BaIn6Al2 (space group P4/mmm) was studied in r²SCAN (remark: doubtful: the k-mesh, or the interpolation on it, may be too coarse), where its a-axis length equals 4.723 Å and its lattice parameter c equals 10.76 Å.

Mg4RuAg3 (space group P4/mmm) was studied in PET-OMat-S (machine-learned potential), where its C44 equals 47.48 GPa and its Poisson's ratio (Voigt–Reuss–Hill average) equals 0.312.

Within MACE-MPA-0+D3(BJ) (machine-learned potential), zircon-type GdO4V (under uniaxial strain of -1.6% in the [001] direction) is found to have a cell volume per atom of 14.0 Å³/atom. Experiment gives unstrained GdO4V (I41/amd) a volume of 13.63 Å³/atom (diffraction).

AuCuMg3Y2 (space group P1, triclinic) was studied in SevenNet-l3i5 (machine-learned potential), where its polycrystalline shear wave velocity equals 1.740 km s⁻¹ and its elastic-constant Debye temperature T_D equals 203.0 K.

C13H16Ru (space group P-1, triclinic) was studied in r2SCAN+D3(BJ), where its calculated minimum vertical band gap equals 3.440 eV.

LiRhSnTi (space group F-43m, cubic) (with the lattice vectors of LiZrRhSn) was studied in DFT-LDA, where its VRH shear modulus G equals 50.96 GPa, its VRH Young's modulus equals 130.8 GPa, its C11 equals 145.5 GPa, its C12 equals 78.13 GPa and its C44 equals 67.24 GPa.

Within HSE, Mo4Ge3Sn (space group Amm2) (at 1 GPa) is found to have a density of states N(E) averaged over approximately E_F ± 0.2 eV of 0.556 states/eV per atom.

BaSrPBr (space group R3m) was studied in r²SCAN, where its m_e* equals 0.48 mₑ.

MoPd3 (space group R-3m, rhombohedral) was studied in r²SCAN, where its bulk modulus B equals 207 GPa.

Ta3Hg (space group Pm-3n) was studied in OFR2 (remark: doubtful), where its density of states N(E) averaged over approximately E_F ± 0.2 eV equals 1.578 states/eV per atom.

FePt9W2 (space group P4/mmm, tetragonal) was studied in r2SCAN+rVV10, where its magnetic moment per atom equals 0.17 μ_B/atom.

Within Stillinger-Weber (force field), HgSSeZn (space group P3m1, trigonal) (under biaxial strain of -4.5% in the (10-10) plane) is found to have a strain energy of 35.54 meV/atom and an average in-plane stress (σ_xx + σ_yy)/2 (tensile > 0) of -5.320 GPa.